1. TiB₃ (#12): r2SCAN near-Fermi-level density of states (DOS, window half-width ≈ 0.2 eV) 0.191 states/eV per atom
2. L12 MnPt3 (Pm-3m), +1.6% biaxial strain in the (110) plane: HLE17 near-Fermi-level density of states (DOS, window half-width ≈ 0.2 eV) 0.869 states/eV per atom, ⟨vF⟩ 4.033 10⁵ m/s, spin polarization P close to the Fermi level -12.99 %, maximum local spin moment 4.334 μ_B [measured: unstrained MnPt3 (Pm-3m): ordered moment 3.72 μB (for Mn, Mn site, incompletely ordered alloy, polarized neutron diffraction)]
3. Co2Si (P-62m): r2SCAN+rVV10 near-Fermi-level density of states (DOS, window half-width ≈ 0.2 eV) 0.218 states/eV per atom, spin polarization P close to the Fermi level 1.58 %, maximum local spin moment 1.397 μ_B
4. PdPtLa₂P₂ (#187), +1% equibiaxial strain in (0001): SOGGA near-Fermi-level density of states (DOS, window half-width ≈ 0.2 eV) 0.341 states/eV per atom, E_strain 3.115 meV atom⁻¹, average in-plane stress (tensile positive) 2.541 GPa
5. Zn₅Ti (#65), constrained to the HfZn₅ lattice: HSE06 near-Fermi-level density of states (DOS, window half-width ≈ 0.2 eV) 0.428 states/eV per atom
6. Ga₂CuPd₂Y (#164): WC near-Fermi-level density of states (DOS, window half-width ≈ 0.2 eV) 0.463 states/eV per atom
7. GaAgSrN (#129), constrained to the SrCuGaN lattice: optB88-vdW (remark: doubtful) near-Fermi-level density of states (DOS, window half-width ≈ 0.2 eV) 0.229 states/eV per atom
8. TiGe (#62): PBEsol near-Fermi-level density of states (DOS, window half-width ≈ 0.2 eV) 0.300 states/eV per atom
9. PtMo (#38): WC near-Fermi-level density of states (DOS, window half-width ≈ 0.2 eV) 0.710 states/eV per atom
10. SrTi2Pt2 (I4/mmm): HSE12s near-Fermi-level density of states (DOS, window half-width ≈ 0.2 eV) 0.548 states/eV per atom
11. MgYIr2Ga2 (P-3m1), +2% biaxial strain in the (0001) plane, other dimensions held: BLYP near-Fermi-level density of states (DOS, window half-width ≈ 0.2 eV) 0.325 states/eV per atom
12. ditungsten trinitride (#194): HSE06+D3(BJ) near-Fermi-level density of states (DOS, window half-width ≈ 0.2 eV) 0.275 states/eV per atom
13. Hf2As (I4/mmm): rMS-RPBEl near-Fermi-level density of states (DOS, window half-width ≈ 0.2 eV) 0.652 states/eV per atom, ⟨vF⟩ 3.932 10⁵ m/s
14. L21 Co₂MnGe, -0.8% uniaxial deformation along [111]: LAK near-Fermi-level density of states (DOS, window half-width ≈ 0.2 eV) 0.353 states/eV per atom, ⟨vF⟩ 5.299 10⁵ m/s, spin polarization P close to the Fermi level 42.85 %, maximum local spin moment 3.290 μ_B [measured: unstrained Co2MnGe (Fm-3m): ordered moment 3.25 μB (for Mn, XMCD)]
15. PdPtSb2 (P-3m1): r2SCAN near-Fermi-level density of states (DOS, window half-width ≈ 0.2 eV) 0.457 states/eV per atom, direction-averaged ωp 6.287 eV, bare in-plane plasma frequency ωp,ab 6.481 eV, ωp ∥ c 5.880 eV, ρ0λ averaged over transport directions 10.98 10⁻¹⁶ Ω m², product of resistivity and electron mean free path in the ab plane 10.49 10⁻¹⁶ Ω m²
16. Cu₃Ir (#194): LDA near-Fermi-level density of states (DOS, window half-width ≈ 0.2 eV) 0.907 states/eV per atom